Q: What does DFT (PBEsol) give for Nb2TiSi2C5 (R3m, No. 160)?
A: The cell volume per atom is 12 Å³/atom.

Q: What does r2SCAN meta-GGA give for HfO2 (P4_2/nmc, No. 137)?
A: The cell volume per atom is 11 Å³/atom.
Measurements on HfO2 (P21/c) find a volume of 11.53 Å³/atom (diffraction).

Task: estimate the HISS result for Cu2CdSiSeSTe2 (P1).
Answer: cell volume per atom 24 Å³/atom

Q: What does PET-OMAD-S+D3(BJ) (machine-learned potential) give for dry ice (CO2)?
A: The cell volume per atom is 15 Å³/atom.
As measured, it has a volume of 14.82 Å³/atom (150 K, diffraction).

Task: estimate the TPSS result for NaN3 (R-3m, No. 166).
Answer: cell volume per atom 15 Å³/atom

Task: estimate the PET-OMAD-S (machine-learned potential) result for InGa3P3Bi (R3m, No. 160).
Answer: cell volume per atom 24 Å³/atom

Task: estimate the DFT (PBEsol) result for AlLiC2O6 (R-3, No. 148).
Answer: cell volume per atom 9 Å³/atom

Q: What does r2SCAN meta-GGA give for Pd5Mn (Cmmm, No. 65)?
A: The cell volume per atom is 15 Å³/atom.

Task: estimate the r2SCAN meta-GGA result for delafossite CoPdO2 ((0001) plane strained biaxially by +2.4%).
Answer: cell volume per atom 11 Å³/atom

Q: What does HISS give for In3HgBa (I-4m2, No. 119)?
A: The cell volume per atom is 29 Å³/atom.

Q: What does HSE06 hybrid DFT give for GaCoRuTi (F-43m, No. 216) (under 2 GPa pressure)?
A: The cell volume per atom is 13 Å³/atom.

Q: What does DFT (PBEsol) give for GaRb3P2O8 (C2/m, No. 12)?
A: The cell volume per atom is 14 Å³/atom.